## ferroelectric LiO3Ta, +1.6% uniaxial strain along [0001]
PET-OMat-S (machine-learned potential) results
average volume per atom: 11 Å³ per atom
measured: unstrained LiO3Ta (R3c): volume 10.56 Å³/atom (diffraction)

## HfO6Zr2 in No. 5, on the lattice of HfTi2O6
r2SCAN results
calculated electronic band gap: 5.2 eV

## Al3In2N6Y in No. 8
PBEsol results
conduction-band effective mass: 0.21 mₑ

## NbO5Ta in No. 6, +2.4% biaxial strain in the (010) plane
HSE06@PBE results
calculated smallest valence-to-conduction band gap at the same k-point: 4.572 eV

## Sn3SiC2 in P3m1
PBEsol results
remark: doubtful: it includes the strain energy of another functional's geometry
heat of formation: 0.5 eV atom⁻¹

## ordered Ge0.125Si0.875 in No. 115
revPBE results
calculated smallest valence-to-conduction band gap at the same k-point: 0.751 eV

## PdPt2Te3 in No. 36, +2% biaxial strain in the (001) plane, other dimensions held
PBE results
DOS near EF (about ±0.4 eV): 0.591 states/eV per atom
average of the two in-plane principal stresses (tension taken as positive): 4.368 GPa

## BaO6SrZr2 in No. 44, -2% biaxial strain in the (010) plane
rigid-ion Morse (force field) results
energy relative to the unstrained structure: 16.43 meV per atom
average of the two in-plane principal stresses (tension taken as positive): -9.507 GPa